{"compound": "trigonal Se", "space_group": "P3221", "system": "-1.5% uniaxial strain along [11-20]", "method": "LDA", "remark": "doubtful: it relaxed to a cell whose proportions differ from the given one's by over 8%", "computed lowest direct bandgap [eV]": 0.136, "experiment": "unstrained Se (P3221): smallest direct gap = 1.95 eV (at an unstated temperature)"}
{"compound": "AgHgAsS3", "space_group": "Cc", "system": "+1% biaxial strain in the (001) plane", "method": "HSE06@PBE", "computed lowest direct bandgap [eV]": 2.216, "experiment": "unstrained AgHgAsS3 (Cc): optical gap = 1.9 eV (at an unstated temperature)"}
{"compound": "BaSrTi2O6", "space_group": "P4/mmm", "method": "LDA", "computed lowest direct bandgap [eV]": 1.989, "experiment": "BaSrTi2O6 (alloy, Pm-3m): smallest direct gap = 3.96 eV (film, optical transmittance)"}
{"compound": "potassium cadmium fluoride", "space_group": "Pm-3m, #221", "system": "same cell size and shape as KZnF3", "method": "GW (G0W0@PBE)", "computed lowest direct bandgap [eV]": 9.890}